Simulation summary

BPN3H9 in P2_1/c by HSE06 → theoretical band gap 6.6 eV
CaMg30NiO32 in P4/mmm by HSE06 → theoretical band gap 5.6 eV
NiMnO(BO3) in Pc by HSE06 → theoretical band gap 2.0 eV
Bi2ZnCrO6 in Cm by HSE06 → theoretical band gap 2.3 eV
Rb4SrPu3O12 in Im-3m by HSE06 → theoretical band gap 2.0 eV
PbNiOsO6 in P312 by HSE06 → theoretical band gap 0.1 eV
C24H34CoN2O10 in P-1 by r2SCAN+rVV10 → theoretical band gap 1.8 eV
CoFeRhSe4 in P4_122 by HSE06 → theoretical band gap 1.2 eV
SrB2TeO6 in R-3 by HSE06 → theoretical band gap 4.0 eV
Pb4O(BO3)(PO4) in P2_1/c by r2SCAN → theoretical band gap 3.2 eV
RuSbTe in Pmn2_1 by HSE06 → theoretical band gap 0.0 eV [experiment: RuSbTe (P21/c): band gap = 0.5 eV]
NaSiP in Cmcm by HSE06 → theoretical band gap 0.0 eV
gamma-AlH3 by HSE06 → theoretical band gap 4.4 eV [experiment: AlH3 (R-3c): optical gap = 3.72 eV (powder, UV-vis diffuse reflectance absorption edge)]
CaTa4Se8 in R-3m by HSE06 → theoretical band gap 0.0 eV
Na4Sc3AsS8 in R-3m by r2SCAN → theoretical band gap 2.1 eV
Th6Mg23 in Fm-3m by r2SCAN → theoretical band gap 0.0 eV
NaU2O2Br6 in Immm by HSE06 → theoretical band gap 1.4 eV
SrCu(SeO3)2 in C2/c by HSE06 → theoretical band gap 4.0 eV
BaGa2SnS6 in C2/c by HSE06 → theoretical band gap 1.3 eV
Na2USnCl8 in P2/m by HSE06 → theoretical band gap 2.1 eV
CmBr3 in Cmcm by r2SCAN+rVV10 → theoretical band gap 2.9 eV
Ca2Hf7O16 in R-3 by HSE06 → theoretical band gap 6.0 eV
KNa2CrO4 in I222 by HSE06 → theoretical band gap 2.3 eV
CuZn2MnSe4 in I-42m by HSE06 → theoretical band gap 0.0 eV